orthorhombic tungsten phosphide | PBE | average volume per atom 14.7 A^3/atom; vs measured: volume = 14.39 Å³/atom (diffraction)
yttrium niobate [F222, orthorhombic] | PBE | average volume per atom 14.9 A^3/atom; vs measured: YNbO4 (C2/c): volume = 12.36 Å³/atom (diffraction)
CoAgGe₂ [Pmc2₁, orthorhombic] | PET-OMat-S (machine-learned potential) | average volume per atom 16.0 A^3/atom
Cd₂PCl [R3m, rhombohedral] | PBEsol | average volume per atom 27.0 A^3/atom
AgCrSe2 [R3m] | SevenNet-l3i5 (machine-learned potential) | average volume per atom 21.6 A^3/atom; vs measured: volume = 20.74 Å³/atom (300 K, diffraction)
Co₄Pt₂TiNiAl₈ [Imm2, orthorhombic] | vdW-DF-C09 | average volume per atom 13.0 A^3/atom
Ge [Ia-3] | PBE | average volume per atom 22.0 A^3/atom; vs measured: Ge (Fd-3m): volume = 22.64 Å³/atom (298 K, diffraction)
rock-salt KCl [Fm-3m] | PBEsol | average volume per atom 30.5 A^3/atom; vs measured: volume = 31.08 Å³/atom (298 K, diffraction)
Hf₂ZrTi₂N₅ [Imm2, orthorhombic] | PBEsol | average volume per atom 10.7 A^3/atom
YSc₃InN₅ [I4mm, tetragonal] | PET-OMat-S+D3(BJ) (machine-learned potential) | average volume per atom 12.2 A^3/atom
WMo₅ [C2/m, monoclinic] | SevenNet-0 (machine-learned potential) | average volume per atom 16.0 A^3/atom
CaCuP [P63/mmc] | PBEsol | average volume per atom 17.8 A^3/atom
cobalt trifluoride [R3̄c, rhombohedral] | PBE (remark: not the ground state) | average volume per atom 12.4 A^3/atom; vs measured: volume = 12.09 Å³/atom (diffraction)
Co₃Al₈ [C2/m, monoclinic] | LDA | average volume per atom 12.8 A^3/atom
LiC [Immm, orthorhombic] | MACE-MPA-0+D3(BJ) (machine-learned potential) | average volume per atom 11.3 A^3/atom; vs measured: volume = 11.99 Å³/atom (diffraction)
As₂CrO₆ [P3̄1m, trigonal] | MACE-MPA-0 (machine-learned potential) | average volume per atom 11.0 A^3/atom
L12 AgPd₃ | PET-MAD-S 1.6 (machine-learned potential) | average volume per atom 15.5 A^3/atom
SnSiGe₂ [Cm, monoclinic] | GFN1-xTB (tight binding) | average volume per atom 25.2 A^3/atom
Ga2AsSb [P3m1] | PET-MAD-S 1.6 (machine-learned potential) | average volume per atom 25.9 A^3/atom
alpha-zinc chloride | PBE | average volume per atom 28.0 A^3/atom; vs measured: ZnCl2 (P21/c): volume = 25.33 Å³/atom (diffraction)
InB₃N₄ [P4̄3m, cubic] | PBEsol | average volume per atom 8.0 A^3/atom
Ti₂WMoSi₄ [Pmm2, orthorhombic] | PBE | average volume per atom 14.8 A^3/atom
P₄Se₅S [Cm, monoclinic] | PBE+D3(BJ) | average volume per atom 20.6 A^3/atom
PbSnSTe [R3m, rhombohedral] | PET-MAD-S 1.6 (machine-learned potential) | average volume per atom 29.7 A^3/atom